TiCuB (space group Pnma); r2SCAN; formation energy from the elements: -0.4 eV per atom
V2O2(OH)3 (space group Cm); r2SCAN+rVV10; maximum magnetic moment on an individual atom: 1.18 Bohr magnetons; magnetisation μ0M: 0.00 T; energy by which FM order is favored over the best competing order: -7 meV per magnetic atom
ZnAl₂Se₄ (zinc aluminum selenide) (space group Pm); r2SCAN; cell volume per atom: 24 Å³ per atom; vs experiment: ZnAl2Se4 (I-4): volume = 23.58 Å³/atom (diffraction)
TlAgF₆ (space group P-1); r2SCAN; formation energy from the elements: -1.5 eV per atom
Li₄TiO₄ (lithium orthotitanate) (space group I4₁/a); r2SCAN; cell volume per atom: 9 Å³ per atom
CuCdO₂ (space group C2); r2SCAN; magnetic moment: 0.0 μB per atom
GdTi₃Ni₃Sn₄ (space group R3m); r2SCAN; cell volume per atom: 20 Å³ per atom
RbLiBeF₄ (space group Pna2₁); r2SCAN; formation energy from the elements: -3.3 eV per atom
LaWN₃ (lanthanum tungsten nitride) (space group C2/m), treated as non-magnetic; r2SCAN; ρ: 6.21 g/cc; cohesion energy: 6.37 eV per atom
BaCoIO₆ (space group C2/m); r2SCAN+U; formation energy from the elements: -1.2 eV per atom
Sr₂Bi₅O₈Cl₃ (space group P4/mmm); r2SCAN+rVV10; magnetic moment: 0.0 μB per atom
UOsAl (space group Cmcm); r2SCAN; cell volume per atom: 18 Å³ per atom
Rb₂CrF₆ (space group P-3m1); r2SCAN+rVV10; formation energy from the elements: -3.1 eV per atom
CuAlPN₃ (space group Cc); r2SCANh; calculated direct band gap: 3.47 eV; ρ: 4.49 g/cc; energy relative to competing phases: 44 meV per atom
Cu₂SO₄ (copper(I) sulfate) (space group Fddd); r2SCAN+rVV10; bulk modulus B0: 72 GPa
LiCo₂O₄ (space group C2/c); r2SCAN+U+rVV10; ρ: 5.00 g/cc; energy relative to competing phases: 14 meV per atom